Computed values

| crystal | symmetry | case | theory | remark | result | experiment |
|---|---|---|---|---|---|---|
| CdAlCrS4 | Imma | - | PET-OMat-S (machine-learned potential) | - | bulk modulus 80 GPa | - |
| LiMnS2 | R-3m | (11-20) slab, d_slab = 5.3 Å | GGA-PBE | not the ground state | density of states within about 0.2 eV of the Fermi level 0.302 states/eV per atom; spin polarisation near the Fermi level 97.40 %; largest spin moment on one atom 3.841 μB | - |
| Al2Ga2N3P | P3m1 | (11-20) slab, d_slab = 5.0 Å | LDA | - | electron affinity 4.31 eV | - |
| ordered Ge0.5Si0.5O2 | Cmmm | (010) slab, d_slab = 6.1 Å | HSE06@PBE | - | computed band gap 4.37 eV | - |
| ordered InSe0.5S0.5 | R3m | 2D form, 4 layers thick | r²SCAN | doubtful | ionization energy 6.10 eV | - |
| PdRuSi | P-62m | - | GGA-PBE | - | density of states within about 0.4 eV of the Fermi level 0.787 states/eV per atom; spin polarisation near the Fermi level -2.73 %; largest spin moment on one atom 0.285 μB | - |
| ordered TaW1.5Mo0.5 | Cmm2 | (010) slab, d_slab = 6.8 Å | optB88-vdW | doubtful: it includes the strain energy of another functional's geometry | surface energy 3.09 J/m2 | - |
| chalcopyrite CuAlS2 | I-42d | (110) surface, 5.7 Å film | GGA-PBE | - | computed band gap 1.13 eV | bulk CuAlS2 (I-42d): band gap = 3.49 eV (300 K, optical) |